DFT results

At the r2SCAN meta-GGA level, ZnLa [Pm-3m] shows a V/N of 26 Å³ per atom. Experimentally, ZnLa (Pm-3m) has a volume of 26.37 Å³/atom (diffraction).